r2SCAN gives Sc5SbSe4 [R-3m] a theoretical density of 5.16 g/cc, an energy relative to the most stable decomposition products of 39 meV/atom, a crystal binding energy relative to isolated atoms of 4.94 eV atom⁻¹ and a Fermi-level density of states of 0.54 per eV per atom. r2SCAN predicts that IrCa4O6 [R-3c, rhombohedral] has a formation energy per atom of -2.6 eV atom⁻¹. r2SCAN gives LiGdCl4 [I41/a] an average volume per atom of 23 Å³ per atom. Experimentally, it has a volume of 22.91 Å³/atom (diffraction). r2SCAN gives Ni3Se8 [R-3] a modulus of rigidity (G) of 41 GPa and an E of 100 GPa. derived from AMSET without the carriers' screening of phonons (r²SCAN's bands fitted to HSE06's, with spin-orbit coupling), and from the phonons' Boltzmann equation (r²SCAN) gives InY3S6 [R3, rhombohedral] an n-type zT_max at 600 K with κ_lat extrapolated from 300 K of 0.202. PBEsol gives GaPr4Ge3 [Pmm2, orthorhombic] an average volume per atom of 25 Å³ per atom. HSE06 predicts that ZnCu2SiSe2S2 [P1, triclinic] has a net spin moment of 0.0 μ_B/atom. G₀W₀@PBEsol gives Al2ScGe2 [P-3m1, trigonal] (start: PBEsol) an inelastic lifetime τ of 2 eV electrons from PBEsol-based G0W0 of 3.5 fs, an electron inelastic mean free path at 2 eV (G0W0 on top of PBEsol) of 1.7 nm, a τh at 2 eV (G₀W₀, PBEsol starting point) of 14.3 fs, an inelastic mean free path λh for holes at 2 eV from one-shot GW with a PBEsol starting point of 8.3 nm and an electron inelastic mean free path at 5 eV (G0W0 on top of PBEsol) of 0.8 nm.